Compound & Space group & System & experimental value & Method & Remark & Result \\
\hline
trigonal WSeTe & P-3m1, trigonal & two-dimensional (2D) nanosheet, 1 layer & - & HSE06@PBE & - & calculated smallest direct gap 1.827 eV \\
trigonal Hg2ZnS3 & P3m1, trigonal & neutral mercury interstitial (Hg_i), 24-atom cell, from the pure elements & - & DFT-PBE & - & defect formation energy 2.2 eV \\
NaH & Fm-3m & - & volume 14.53 Å³/atom (diffraction) & DFT-PBEsol & - & volume 14 Å³ per atom \\
BaMgSi & P4/nmm & (100) surface, 9.2 Å film & - & rev-vdW-DF2 & doubtful: it includes the strain energy of another functional's geometry & surface energy 0.9 J/m² \\
rhombohedral TiAlO3 & R3c, rhombohedral & - & - & DFT-PBEsol & - & lattice constant a 4.954 Å; lattice constant c 13.31 Å; density 4.328 g/cm³; mean distance to the nearest neighbour 1.897 Å; mean distance from Al to its 6 nearest neighbours 1.929 Å \\
monoclinic Ge2Sb2Se2Te2S & Cm, monoclinic & - & - & SevenNet-0 (machine-learned potential) & - & energy of formation -0.2 eV per atom \\
rhombohedral ordered Mg0.5Zn0.5O(11-20) & R-3m, rhombohedral & 4.6 Å film & - & MACE-MPA-0+D3(BJ) (machine-learned potential) & - & surface energy 2.3 J/m² \\
Co4Al3Ga & Im-3m & - & - & DFT (r2SCAN) & - & volume 11 Å³ per atom \\
hexagonal ZnAg3(0001) & P63/mmc, hexagonal & 9.3 Å film & - & WC & doubtful: it includes the strain energy of another functional's geometry & surface energy 1.0 J/m² \\
cubic lithium fluoride & Fm-3m, cubic & neutral lithium vacancy (VLi), 54-atom cell & - & DFT (LDA) & - & net spin moment of the cell 0.993 μB; largest spin moment on one atom 0.061 μB \\
TiVSi4 & F222 & (110) surface, 6.0 Å film & - & AM05 & - & work function 4.0 eV \\
wurtzite aluminum arsenide(11-20) & P63mc, hexagonal & 10.0 Å film & bulk AlAs (F-43m): band gap 2.2 eV (0 K) & rSCAN & - & calculated band gap 2.0 eV \\
LaRh2InSb & I4mm & - & - & DFT-PBEsol & - & volume 22 Å³ per atom \\
hexagonal indium nitride & - & silicon on the nitrogen site (SiN), under -1.5% of biaxial strain in the (0001) plane, 1 in 18 & - & DFT-PBEsol & - & lattice constant a 3.478 Å; lattice constant c 5.935 Å; mean distance from the doped site to its 4 nearest neighbours 2.448 Å; change in volume per atom 2.434 % \\
rhombohedral Ru4Co3(11-20) & R-3m, rhombohedral & 3.9 Å film & - & DFT-PBEsol & - & calculated band gap 0.0 eV \\
cubic Ti4GeC3 & P-43m, cubic & antimony on the germanium site (SbGe), 1 in 4 & - & PET-OMAD-S+D3(BJ) (machine-learned potential) & - & substitution energy -0.1 eV \\
WRh3 & P63/mmc & (0001) surface, 10.8 Å film & - & BLYP & - & work function 4.9 eV \\
LaIr2Si2 & P4/nmm & (100) surface, 4.2 Å film & - & DFT-PBEsol & - & work function 4.0 eV \\
sphalerite (zinc sulfide) & - & - & band gap 3.6 eV (sphalerite) & GLLB-SC & - & calculated smallest direct gap 3.767 eV \\
trigonal MgCdZnO3(11-20) & P3m1, trigonal & 8.3 Å film & - & DFT-PBEsol & - & electron affinity 4.4 eV \\
GeSiS4 & I-4 & As substituting for S, 1 in 20 & - & HSE06@PBE & - & calculated gap between filled and empty levels 1.493 eV; net spin moment of the cell 1 μB; largest spin moment on one atom 0.290 μB \\
tetragonal ordered Sn0.25Si0.25Ge0.5 & P-4m2, tetragonal & - & - & DFT (LDA) & - & bulk modulus 69 GPa \\
rhombohedral scandium chloride & R-3, rhombohedral & neutral scandium vacancy (VSc), under +1.5% of biaxial strain in the (0001) plane, 32-atom cell & - & hybrid DFT (HSE06) & - & calculated widest gap near the Fermi level 2.672 eV; calculated gap between filled and empty levels 2.487 eV; net spin moment of the cell 3 μB; largest spin moment on one atom 0.401 μB \\
α-silicon nitride & - & aluminum on the silicon site (AlSi) (site 2 of 2), 1 in 12 & - & DFT-PBE & - & substitution energy 1.4 eV \\
monoclinic Hf2ZrSSe5 & Cm, monoclinic & two-dimensional (2D) nanosheet, 2 layers & - & DFT (LDA) & doubtful & ionization potential 5.8 eV \\
monoclinic Be2LaScO5 & Cc, monoclinic & - & - & DFT-PBE & - & mean electron mass 1.50 electron masses \\
rutile GeO2 & P42/mnm & (101) surface, 9.7 Å film & - & DFT-PBE & - & electron affinity 5.3 eV \\
hexagonal ordered Ta0.75Nb0.25C & P-6m2, hexagonal & - & - & DFT (r2SCAN) & doubtful & density of states within about 0.4 eV of the Fermi level 0.379 states/eV per atom \\
hcp hafnium(10-10) & P63/mmc, hexagonal & 16.4 Å film & - & rev-vdW-DF2 & doubtful: it includes the strain energy of another functional's geometry & surface energy 2.1 J/m² \\
trigonal SnBi2Sb2Te7 & P-3m1, trigonal & neutral bismuth vacancy (VBi), 36-atom cell, from the pure elements & - & PBE+D3(BJ) & - & defect formation energy 2.0 eV \\
cubic Ru3RhAl4 & Im-3m, cubic & - & - & DFT-PBEsol & - & energy of formation -0.8 eV per atom \\
γ-TaNO(100) & - & 6.2 Å film & bulk TaNO (C2/m): optical gap 2.15 eV (roughly, at an unstated temperature) & HSE06@PBE & - & calculated band gap 3.8 eV \\